1. HfGe2O6 (space group C2/c): DFT-HSE06 computed bandgap energy 6.00 eV
2. Na2AgP (space group P63/mmc), (0001) surface: DFT-r2SCAN electron work function 1.44 eV
3. Fe6GaB2 (space group Immm), Co in an interstitial position (Co_i): DFT-r2SCAN V(host + one Co atom) − V(host) 17.1 Å^3, difference in total cell magnetic moment (with minus without one interstitial Co atom) 1.74 μB
4. Y3Co2B2N3 (space group I4/mmm): DFT-r2SCAN cell volume per atom 11.9 A^3/atom
5. Hf15TcO32 (space group P1): DFT-HSE06 computed bandgap energy 3.69 eV
6. Sc3GaO6 (space group R-3), face: (1 1 3): r²SCAN+rVV10 surface energy of the most stable (113) termination 1.62 J/m², work function of the most stable (113) termination 6.54 eV
7. LaNi2ZnAl4 (space group Immm): DFT-r2SCAN compression modulus 97 GPa
8. MgNi4O8(110) (space group Imm2): r²SCAN+U surface energy γ 0.77 J/m²
9. MgSnF4 (space group C2): rev-vdW-DF2 cell volume per atom 14.3 A^3/atom
10. Al32C (space group Pm-3m), non-spin-polarized: DFT-r2SCAN ΔEf 0.04 eV atom⁻¹
11. ScRh3B(100) (space group Pm-3m): r²SCAN+rVV10 surface energy γ 2.53 J/m²
12. Ir2BeGa (space group Fm-3m): DFT-r2SCAN ΔEf -0.53 eV atom⁻¹
13. Y2NiGe4 (space group Amm2), no spin: DFT-r2SCAN ΔEf -0.73 eV atom⁻¹
14. Sc3ZnO(130) (space group Cmcm), slab: large: BEEF-vdW, on RPBE's structures ΔE_ads of H* (DFT, BEEF-vdW) -1.15 eV
15. matlockite-type SrClF (space group P4/nmm): DFT-HSE06 computed bandgap energy 7.34 eV
16. Cu6Sn5 (space group C2/c): r²SCAN+rVV10 shear modulus μ 46 GPa, E 120 GPa; vs lab value: shear modulus 32.68 GPa (293 K, from Young's modulus and Poisson's ratio measured in compression), Young's modulus 112.3 GPa (nanoindentation)
17. Li3Sb (lithium antimonide) (space group Fm-3m): the study of doping limits (r²SCAN+rVV10, against HSE06's band edges) n-type doping limit (E_CBM − EF) 0.04 eV, p-type doping limit relative to the valence band maximum -0.89 eV
18. MgCdTe2 (space group P-4m2): r²SCANh ΔEf -0.86 eV atom⁻¹
19. Ti4VO8 (space group P1): r²SCAN+U+rVV10 magnetization M 0.00 μ_B/atom
20. Ba3Ta4O12 (space group Im-3m): a search for hops corrected in HSE06 (with a learned potential, which alone relaxed some or all structures) HSE06-calculated migration energy Em of H_i along the easiest route 1.66 eV
21. MoIn7Ga8Sb16 (space group I-42m): r²SCAN+rVV10 magnetization M 0.09 μ_B/atom
22. ordered KBr0.8Cl0.2 (space group I4/m): r²SCAN+rVV10 computed minimum direct band gap 5.15 eV
23. Sr2SnO4 (strontium orthostannate) (space group P4_2/ncm), (001)-oriented surface: DFT-r2SCAN electron affinity (semilocal DFT) 0.94 eV, VBM depth below vacuum (semi-local functional) 4.62 eV
24. Na2ZnSiS4 (space group I-4): DFT-HSE06 magnetization M 0.00 μ_B/atom
25. CuZn2GaS4 (space group I-4): DFT-r2SCAN shear modulus μ 37 GPa, E 97 GPa
26. ZnInAsSe (space group I2_12_12_1): DFT-r2SCAN compression modulus 59 GPa
27. Bi3Nb12ReO36 (space group P1): DFT-r2SCAN compression modulus 91 GPa
28. BaRh5P2 (space group Immm), (100) surface: DFT-r2SCAN electron work function 3.77 eV
29. Ca3Ga3Si2(021) (space group Cmcm): DFT-r2SCAN electron work function 2.63 eV
30. Ba12TiRu3O28 (space group P1): DFT-r2SCAN cell volume per atom 15.9 A^3/atom
31. Ta2CAs(0001) (space group P6_3/mmc): RPA, on RPBE's structures ΔE_ads of CO at the RPA level -1.73 eV
32. KZn(HPO4)(H2PO4)·H2O (space group P-1): DFT-HSE06 computed bandgap energy 6.58 eV